DFT results

crystal	symmetry	case	experimental value	method	remark	V/N [Å³ per atom]
cubic TiS2	Fd-3m	-	TiS2 (C2/m): volume = 39.12 Å³/atom (diffraction)	PBEsol	-	18.5
InGa5N5Sb	P3m1	-	-	HISS	-	14.6
VAlO2	R-3m	-	-	r²SCAN	doubtful: the cells may be in different spin or electronic states, so their differences needn't come from the stated change	10.4
Sr2GeO4	I4/mmm	-	-	r²SCAN+D3(BJ)-ATM	-	12.9
C49 HfGe2	-	-	volume = 18.03 Å³/atom (diffraction)	LDA	-	17.1
AlNiCu2	Pmm2	-	-	r²SCAN	-	11.7
Rh2Ni3	Immm	-0.5% biaxial strain in the (100) plane	-	SevenNet-l3i5 (machine-learned potential)	-	12.4
Hf2ZrAl	P4/mmm	-	-	SCAN	-	20.0
CuInSTe	I212121	-	-	PBEsol	-	24.9
TiTaAl4	Amm2	-	-	SevenNet-l3i5 (machine-learned potential)	-	16.1
ScInGa2N4	I-4	-	-	r²SCAN	-	13.1
La2PdCu	Fm-3m	-	-	MACE-MPA-0 (machine-learned potential)	-	24.8
YGaO2S	P4mm	-	-	r²SCAN	-	15.5
Lu3InC6N12	R3	-	-	PET-MAD-S 1.6 (machine-learned potential)	-	15.0
Na2ThCl6	P-31m	-	-	r²SCAN+D3(BJ)	-	28.4
La3O2S	P-3m1	-	-	HSE06	-	19.4
RbHPo	Amm2	-	-	PBEsol	-	32.6
Rb2HfFBr5	I4mm	-	-	r²SCAN	-	33.4
HgZn2Sn2Te5	Imm2	-	-	PBEsol	-	26.8
Sc3Co6In2Ga	C2/m	-	-	r²SCAN	-	14.1
La6InPb3	Pmm2	-	-	PBEsol	-	32.3
As3AlN3P	P3m1	-	-	HISS+SOC	-	18.1
W2Cu	Fmmm	-	-	LDA	-	14.1
HfTiWC2	R3m	-	-	HSE06	-	12.4
Sr2Mn2OSe2F2	I4/mmm	-	-	r²SCAN	-	18.0
Pb4Hg2Se3Te3	Cm	-	-	SevenNet-l3i5 (machine-learned potential)	-	31.7
Ni6CoSb	P-6m2	-	-	r²SCAN	-	11.6
TaWN2	P-6	-	-	LDA	-	10.9
In3AsS2	Immm	-	-	SevenNet-0 (machine-learned potential)	-	23.5
Nb3AsP2	P-6m2	-	-	HSE06	-	16.2
Rb2SrPb2Se4	C2/m	-	-	PET-MAD-S 1.6 (machine-learned potential)	-	35.1
MgRuAl	Pmmm	-	-	r²SCAN	-	18.2